Crystal & Symmetry & Case & Functional & Mean atomic volume [Å³/atom] & measured \\
\hline
Al₂GaSb₃ & No. 44 & +0.75% uniaxial strain along [010] & MACE-MPA-0 (machine-learned potential) & 30.0 & - \\
CoTi & No. 221 & -1.5% biaxial strain in the (001) plane & r2SCAN & 13.1 & - \\
rock-salt CHf & No. 225 & - & SCAN & 12.3 & - \\
AlO₄Pt₂ & No. 227 & - & PBE & 11.9 & - \\
In₃Li₅O₄ & No. 3 & - & PBE & 16.3 & - \\
Al₂O₆ScY & No. 155 & - & PBE & 10.0 & - \\
Fe₈Hf₃Ta & No. 156 & - & PET-OMat-S (machine-learned potential) & 13.7 & - \\
MgZn3O4 & Cm & +1.5% biaxial strain in the (001) plane & rigid-ion Morse (force field) & 11.9 & - \\
WMoN2 & Pmc21 & -3% biaxial strain in the (100) plane & r2SCAN & 9.7 & - \\
fcc Pd & - & - & optB88-vdW & 15.2 & volume 14.71 Å³/atom (diffraction) \\
CHf₆N₅ & No. 164 & -1% uniaxial strain along [1-100] & PET-OMat-S (machine-learned potential) & 11.8 & - \\
HfO₆SnSr₂ & No. 83 & -1% biaxial strain in the (001) plane & MACE-MPA-0+D3(BJ) (machine-learned potential) & 13.4 & - \\
wurtzite GaAs & P63mc & -2.4% uniaxial strain along [1-100] & SevenNet-0 (machine-learned potential) & 23.6 & unstrained GaAs (F-43m): volume 22.59 Å³/atom (diffraction) \\
O₄TaTi & No. 65 & +1.5% biaxial strain in the (100) plane & PBE & 11.7 & - \\
GeO₆Si₂ & No. 21 & at 5 GPa & rigid-ion Morse (force field) & 14.4 & - \\
ordered Ta₀.₅Nb₀.₅O₂ & No. 65 & - & SevenNet-0 (machine-learned potential) & 12.1 & - \\